Calculations on ZnInAlTe4 (I-4) with DFT-r2SCAN yield a lowest optical phonon frequency at Γ (imaginary shown as negative) of 57.31 cm^-1, a direction-averaged lattice contribution to the thermal conductivity at 300 K of 4.624 W/(m K), a κL perpendicular to c at 300 K of 4.247 W/(m K), a c-axis component of the lattice thermal conductivity tensor at 300 K of 5.377 W/(m K) and an average lattice thermal conductivity of the isotopically pure crystal at 300 K of 4.704 W/(m K).
With OFR2, we obtain for tetragonal ZnNi2IrB (P4/mmm) an E_form of -0.15 eV atom⁻¹.
Calculations on tetragonal V3S2 (I4/mmm) with HSE06+D3(BJ) (remark: doubtful: this method may have relaxed the cell to another structure than the given one) yield an electronic density of states near the Fermi level (within about 0.2 eV) of 0.366 states/eV per atom.
With PET-OMAD-S (machine-learned potential), we obtain for rhombohedral ZnMg3Se4 (R-3m) a VRH shear modulus G of 37.45 GPa, a modulus of elasticity (Hill average) of 94.59 GPa, a c11 of 115.4 GPa, a c12 of 43.72 GPa, a c13 of 40.24 GPa and a c33 of 118.8 GPa.
With DFT-PBEsol, we obtain for tetragonal TlNi2Pd (P4/mmm) a total magnetic moment per atom of 0.15 Bohr magnetons per atom.
Calculations on trigonal ThCu2Br6 (P-31m) with SCAN (remark: doubtful) yield a directional harmonic mean hole mass ⟨1/mh*⟩⁻¹ of 1.966 mₑ.
With DFT-HSE06, we obtain for MgInGaTe2S2 (P1) a computed minimum direct energy gap of 2.263 eV.
Calculations on LaZnGa3 (I-4m2) with DFT-PBEsol (remark: without LO-TO splitting) yield an ω_max(Γ) of 243 cm^-1.
With DFT (LDA), we obtain for zinc-blende gallium mononitride (F-43m) (under biaxial strain of +1.2% in the (110) plane) a volume of 11.4 Å^3/atom. In the lab, unstrained GaN (P63mc) shows a volume of 11.52 Å³/atom (diffraction).
With r2SCAN+D3(BJ), we obtain for monoclinic V2WS2Se4 (Cm) (in the unit cell of WMo2S2Se4) a lowest optical phonon frequency at Γ (imaginary shown as negative) of 82.74 cm^-1.
With r2SCAN+D3(BJ), we obtain for tetragonal InAu2CaS4 (I-42m) an E_form of -0.84 eV atom⁻¹.
With DFT (LDA), we obtain for tetragonal HfCdN2 (I41/amd) a directional harmonic mean hole mass ⟨1/mh*⟩⁻¹ of 0.588 mₑ.
Calculations on orthorhombic ZnPb3STe3 (Amm2) with DFT-HSE06 yield an E_form of -0.45 eV atom⁻¹.
Calculations on hexagonal InTa4GeN2 (P-6m2) with DFT-HSE06 yield an electronic density of states near the Fermi level (within about 0.2 eV) of 0.338 states/eV per atom.
Calculations on monoclinic GaFe5 (C2/m) (+2.4% uniaxial deformation along [010]) with DFT-HSE06 yield a computed band gap of 0.00 eV.
With PET-OMat-S+D3(BJ) (machine-learned potential), we obtain for rhombohedral Rb4SeTe (R-3m) (under biaxial strain of -2.4% in the (11-20) plane) a volume of 45.2 Å^3/atom.
Calculations on SrScF5 (P-1) (on the lattice of SrAuF5) with DFT-PBEsol yield a lowest optical phonon frequency at Γ (imaginary shown as negative) of -184.0 cm^-1, a mean electronic dielectric constant ε∞ of 2.190 and a directionally averaged long-wavelength refractive index of 1.480.
With PBEsol on HSE06 bands with spin–orbit coupling, we obtain for rhombohedral GaBAs2 (R3m) (under biaxial strain of +0.5% in the (10-10) plane) (remark: doubtful: the result may have an error that comes from the set-up or the analysis) a μn (directional avg., T = 300 K) of 263.1 cm2/V·s, an electron mobility (strain-plane average, 300 K) of 289.1 cm2/V·s, an electron mobility μ⊥ (perpendicular to the strained plane, T = 300 K) of 211.2 cm2/V·s, a directionally averaged hole mobility at 300 K of 824.7 cm2/V·s, a mean μp within the strained plane at T = 300 K of 605.6 cm2/V·s and a hole mobility μh normal to the plane of strain at 300 K of 1263 cm2/V·s.
Calculations on tetragonal AlPd2Nb (P4/mmm) with DFT (LDA) yield a lowest optical phonon frequency at Γ (imaginary shown as negative) of 119.1 cm^-1.
Calculations on wurtzite InP (P63mc) (+0.75% uniaxial strain along [1-100]) with DFT-PBEsol yield a computed minimum direct energy gap of 0.598 eV. When InP (P63mc) is measured, the band gap is 1.42 eV (nanostructure, 300 K, photoluminescence).
With GAM, we obtain for rhombohedral Sb3Se2 (R-3m) (-3.6% biaxial strain in (0001), no Poisson relaxation) an electronic density of states near the Fermi level (within about 0.2 eV) of 0.701 states/eV per atom, a strain energy Es of 21.57 meV/atom and an average in-plane stress (tensile positive) of -3.254 GPa.
With HSE12s, we obtain for cubic iron monosilicide (Pm-3m) (under biaxial strain of -2% in the (110) plane) (remark: without LO-TO splitting) an ω_max(Γ) of 400 cm^-1. In the lab, unstrained FeSi (cubic B20, P213) shows a highest zone-centre phonon of 436 cm⁻¹ (Raman scattering).
Calculations on rhombohedral Ga7P6Sb (R3m) with DFT-r2SCAN (remark: doubtful: the gap is so narrow that the bands may be inverted) yield a conduction-band effective mass of 0.20 mₑ.
Calculations on rhombohedral Mg6SeTe5 (R3) (under biaxial strain of +2% in the (10-10) plane) with DFT-PBEsol yield a strain energy Es of 4.298 meV/atom and an average in-plane stress (tensile positive) of 1.097 GPa.